At the DFT-HSE06 level, BiMg2O2(AsO4) [Cmcm] shows a calculated lowest direct bandgap of 4.85 eV.
According to DFT-PBE, NiMn₂Cl₆ [P1̄, triclinic] has a calculated lowest direct bandgap of 0.66 eV.
According to DFT-HSE06, Cu2ZnTiS4 [Pmn21] has a calculated lowest direct bandgap of 1.92 eV.
According to DFT-HSE06, BiOSe [C2/m, monoclinic] has a calculated lowest direct bandgap of 1.28 eV.
At the DFT-HSE06 level, CsPt₂ScTe₆ [P3̄1m, trigonal] shows a calculated lowest direct bandgap of 1.07 eV.
According to HSEsol, BaCd₂As₂ [I4/mmm, tetragonal] has a calculated lowest direct bandgap of 0.52 eV, a mass density of 6.65 g/cm3 and an E_compound − E_competing phases of 62 meV/atom. Experiment gives BaCd2As2 (P-3m1) a band gap of 0.73 eV (powder, photoluminescence).
According to DFT-HSE06, Sr2RhH5 [P4/nmm] has a calculated lowest direct bandgap of 1.26 eV.
At the DFT-HSE06 level, TlAuS3 [C2/c] shows a calculated lowest direct bandgap of 2.42 eV.